Computed values

With DFT (PBEsol), we obtain for MgZn6Te7 in R3m (+0.75% biaxial strain in the (11-20) plane) a calculated smallest direct gap of 1.159 eV.
With r2SCAN meta-GGA, we obtain for Cu2ZnGeSTe3 in Cm a volume of 24.8 Å³ per atom.
Calculations on In2GaTeSe2 in Cm, no. 8 (-3% [100] uniaxial strain, lateral dimensions fixed) with rev-vdW-DF2 yield an energy relative to the unstrained cell of 5.757 meV/atom and a uniaxial stress, positive in tension of -2.024 GPa.
Calculations on LaNiO3 in Pm-3m with DFT-LDA (remark: doubtful: it includes the strain energy of another functional's geometry) yield an energy of formation of -2.52 eV per atom.
With HSE03, we obtain for FeO in I4/mmm, no. 139 (in the unit cell of FeN) a largest spin moment on one atom of 3.650 μB. Experiment gives FeO (Fm-3m) an ordered moment of 4.03 μB (for Fe, for the composition Fe₀.₉₉O, at 8 K, by neutron diffraction, on a powder).
With DFT (PBEsol), we obtain for Rb3SbF6 in R3, no. 146 (ε_biax = +2% in the (0001) plane, all other strains zero) a mean electron mass of 2.08 electron masses.
With PBEsol+D3(BJ), we obtain for Sr3Al2O6 in I4/mmm, no. 139 (-1.2% (100) biaxial strain) a mean electron mass of 0.56 electron masses.
With rMS-RPBEl, we obtain for Y3Ta2N5O2 in I4/mmm, no. 139 (at p = 15 GPa) a hole mass (harmonic mean over directions) of 0.182 m_e.